Within GGA-PBE, SnSi2 in P3m1, trigonal (-1.2% biaxial strain in the (0001) plane) is found to have a lattice constant a of 4.050 Å, a lattice constant c of 20.76 Å, a density of 3.939 g/cm³, a mean distance to the nearest neighbour of 2.467 Å, a shortest distance from Si to its first shell of neighbours of 2.374 Å and a longest distance from Si to its first shell of neighbours of 2.630 Å.

Measurements on NiSi (Pmmn) find a = 3.027 Å (powder XRD, on the paper's own axes). Measurements on unstrained NiSi (orthorhombic, Pnma) find a density of 5.97 g/cm³ (calculated from X-ray lattice constants). nickel monosilicide (NiSi) in Pmmn, orthorhombic (-0.75% uniaxial strain along [100]) was studied in r2SCAN meta-GGA, where its lattice constant a equals 2.927 Å, its lattice constant b equals 3.298 Å, its lattice constant c equals 4.675 Å, its density equals 6.387 g/cm³, its mean distance to the nearest neighbour equals 2.337 Å and its shortest distance from Si to its first shell of neighbours equals 2.337 Å.

Within GGA-PBE, In3Ga2BN6 in P3m1 is found to have a lattice constant a of 3.321 Å, a lattice constant c of 16.30 Å, a density of 6.175 g/cm³, a mean distance to the nearest neighbour of 1.929 Å, a shortest distance from B to its first shell of neighbours of 1.482 Å and a longest distance from B to its first shell of neighbours of 1.482 Å.

Sn3Ge3Si4 in Imm2, orthorhombic was studied in GGA-PBE, where its lattice constant a equals 4.142 Å, its lattice constant b equals 4.172 Å, its lattice constant c equals 29.76 Å, its density equals 4.433 g/cm³ and its mean distance to the nearest neighbour equals 2.512 Å.

Within rev-vdW-DF2, Pb4Sn4C5Ge3 in P3m1, trigonal is found to have a lattice constant a of 3.596 Å, a lattice constant c of 31.18 Å, a density of 7.519 g/cm³ and a mean distance to the nearest neighbour of 2.436 Å.

Ge4SSe2Te in Pm, monoclinic (+1.2% uniaxial strain along [100]) was studied in rev-vdW-DF2, where its lattice constant a equals 4.504 Å, its lattice constant b equals 3.902 Å, its lattice constant c equals 11.03 Å, its density equals 5.209 g/cm³, its mean distance to the nearest neighbour equals 2.560 Å and its shortest distance from Ge to its first shell of neighbours equals 2.414 Å.

Within PBE+D3(BJ), NbWS4 in P21/m, monoclinic (at 6 GPa) is found to have a lattice constant a of 5.609 Å, a lattice constant b of 3.194 Å, a lattice constant c of 11.33 Å, a density of 6.705 g/cm³, a mean distance to the nearest neighbour of 2.415 Å and a mean distance from the Nb site to its 8 nearest neighbours of 2.628 Å.

Within GGA-PBEsol, Ge3Si3N8 in Pm, monoclinic is found to have a lattice constant a of 7.844 Å, a lattice constant b of 3.006 Å, a lattice constant c of 7.872 Å, a density of 4.264 g/cm³, a mean distance to the nearest neighbour of 1.769 Å and a β of the conventional cell of 119.6 °.

Zr2SrBaO6 in P4/mmm, tetragonal was studied in GGA-PBE, where its lattice constant a equals 4.205 Å, its lattice constant c equals 8.410 Å, its density equals 5.621 g/cm³, its mean distance to the nearest neighbour equals 2.267 Å, its shortest distance from Ba to its first shell of neighbours equals 2.974 Å and its longest distance from Ba to its first shell of neighbours equals 3.015 Å.

TaNbRu5Co in Immm was studied in GGA-PBE, where its lattice constant a equals 5.461 Å, its lattice constant b equals 5.464 Å, its lattice constant c equals 7.712 Å, its density equals 12.10 g/cm³, its mean distance to the nearest neighbour equals 2.729 Å and its shortest distance from Ta to its first shell of neighbours equals 2.729 Å.

Nb2VTaO10 in P1, triclinic (-1.5% biaxial strain in the (010) plane) was studied in GGA-PBE, where its lattice constant a equals 5.427 Å, its lattice constant b equals 5.580 Å, its lattice constant c equals 6.546 Å, its density equals 5.040 g/cm³, its mean distance to the nearest neighbour equals 1.815 Å and its shortest distance from Nb to its first shell of neighbours equals 1.781 Å.

Within GGA-PBEsol, TiMoN in Imma (+0.5% uniaxial strain along [010]) is found to have a lattice constant a of 4.142 Å, a lattice constant b of 4.275 Å, a lattice constant c of 8.007 Å, a density of 7.396 g/cm³, a mean distance to the nearest neighbour of 2.023 Å and a shortest distance from N to its first shell of neighbours of 1.989 Å.